formula  symmetry  case  lab value  functional  remark  result
Sn4SiGe5  R3m  N substituting for Ge (next to 3 Ge and 1 Sn), 6.67% N  -  r2SCAN+D3(BJ)  -  density of states within about 0.4 eV of the Fermi energy 0.165 states/eV per atom
Co3Ga  P63/mmc  -  -  DFT-PBEsol  -  density of states within about 0.4 eV of the Fermi energy 1.352 states/eV per atom; spin polarisation near the Fermi level -65.96 %; max. atomic spin moment m_s 1.279 μ_B
HfZrC2  P4/mmm  O substituting for C (next to 2 Hf and 4 Zr), 12.5% O  -  DFT-PBE  -  density of states within about 0.4 eV of the Fermi energy 0.204 states/eV per atom
SiC  P63/mmc  (11-20) surface, 8.6 Å film  -  DFT-PBEsol  doubtful  density of states within about 0.4 eV of the Fermi energy 0.139 states/eV per atom
monoclinic Ni2Pt6GeSi3  Pm  -  -  DFT (LDA)  -  density of states within about 0.4 eV of the Fermi energy 0.299 states/eV per atom
trigonal ScAgGe  P31m  neutral Ag self-interstitial (Ag_i), supercell size: 27 atoms  -  DFT (LDA)  -  density of states within about 0.4 eV of the Fermi energy 0.379 states/eV per atom
Heusler TiCo2Sn  Fm-3m  -  ordered moment 1.03 μB (for Co, Moment per Co)  r2SCAN+rVV10  -  density of states within about 0.4 eV of the Fermi energy 0.238 states/eV per atom; spin polarisation near the Fermi level 83.10 %; max. atomic spin moment m_s 1.210 μ_B
GeSn3  P2/m  -  -  DFT (LDA)  -  density of states within about 0.4 eV of the Fermi energy 0.128 states/eV per atom
Hf2InC MAX phase  P63/mmc  Sn substituting for In, under +1.5% of biaxial strain in the (0001) plane (on the ordered crystal's own axes), 25% Sn  -  DFT-PBE  -  density of states within about 0.4 eV of the Fermi energy 0.280 states/eV per atom
L12 PtAu3  -  neutral Au vacancy (V_Au), supercell size: 32 atoms  -  DFT-PBE  -  density of states within about 0.4 eV of the Fermi energy 0.469 states/eV per atom
HfTi4N5  C2/m  -  -  DFT-PBE  -  density of states within about 0.4 eV of the Fermi energy 0.412 states/eV per atom
tetragonal BaLaCuBO5  P4bm  substitutional Ag on the Cu site (Ag_Cu), 1 of 4 replaced  -  DFT-PBEsol  -  density of states within about 0.4 eV of the Fermi energy 0.087 states/eV per atom
Co2Pd  P-3m1  -  -  DFT-r2SCAN  -  density of states within about 0.4 eV of the Fermi energy 0.894 states/eV per atom; spin polarisation near the Fermi level -68.66 %; max. atomic spin moment m_s 2.092 μ_B
orthorhombic Pd3Ag2CuSn2  Pmm2  -  -  DFT-PBEsol  -  density of states within about 0.4 eV of the Fermi energy 0.388 states/eV per atom; G_VRH 34.22 GPa; polycrystalline Young's modulus (Hill) 95.08 GPa; isotropic Poisson ratio (VRH) 0.389
orthorhombic Si4C3Ge  Pmm2  substitutional Al on the Si site (Al_Si) (next to 2 C), 1 of 16 replaced  -  DFT-PBEsol  -  density of states within about 0.4 eV of the Fermi energy 0.071 states/eV per atom
rhombohedral In5As2Sb3  R3m  substitutional Mg on the In site (Mg_In) (site 2 of 5), with 20% magnesium  -  PBE+D3(BJ)  doubtful  density of states within about 0.4 eV of the Fermi energy 0.321 states/eV per atom
hexagonal YRu3B2  P6/mmm  -  -  revPBE  -  density of states within about 0.4 eV of the Fermi energy 0.686 states/eV per atom
cubic Li3Pb  Fm-3m  -  -  DFT-PBEsol  -  density of states within about 0.4 eV of the Fermi energy 0.333 states/eV per atom
monoclinic MoAlB  C2/c  substitutional Sn on the Al site (Sn_Al), 1 of 10 replaced  -  DFT-r2SCAN  -  density of states within about 0.4 eV of the Fermi energy 0.226 states/eV per atom
trigonal Ga2AlPSb2  P3m1  -  -  revPBE+D3  -  density of states within about 0.4 eV of the Fermi energy 0.047 states/eV per atom
monoclinic Nb2W2Mo  Cm  -  -  DFT-r2SCAN  -  density of states within about 0.4 eV of the Fermi energy 0.533 states/eV per atom
trigonal Hf3CN2  P-3m1  neutral N vacancy (V_N), supercell size: 24 atoms  -  DFT-r2SCAN  -  density of states within about 0.4 eV of the Fermi energy 0.264 states/eV per atom
CrB-type nickel monoboride  -  -  -  DFT-PBEsol  -  density of states within about 0.4 eV of the Fermi energy 0.308 states/eV per atom
rhombohedral Ru2Pt  R32  -  -  DFT-PBEsol  -  density of states within about 0.4 eV of the Fermi energy 1.133 states/eV per atom